Computed values

crystal	symmetry	case	theory	result	measured
CoPt5Zn4	P4/mmm	-	r2SCAN+rVV10	energy of formation -0.52 eV/atom	-
VTa5C6	C2/m	-	PET-MAD-S 1.6 (machine-learned potential)	bulk modulus 258 GPa	-
Li2TeF6	P312	-	SevenNet-0 (machine-learned potential)	energy relative to the P-31m order with 67% unlike pairs 47.06 meV/atom	-
CB4Cl6O	R3m	P = 0.5 GPa	HSE06+D3	volume 21.5 Å³/atom	CB4Cl6O (R3m) at ambient pressure: volume 22.69 Å³/atom (292 K, diffraction)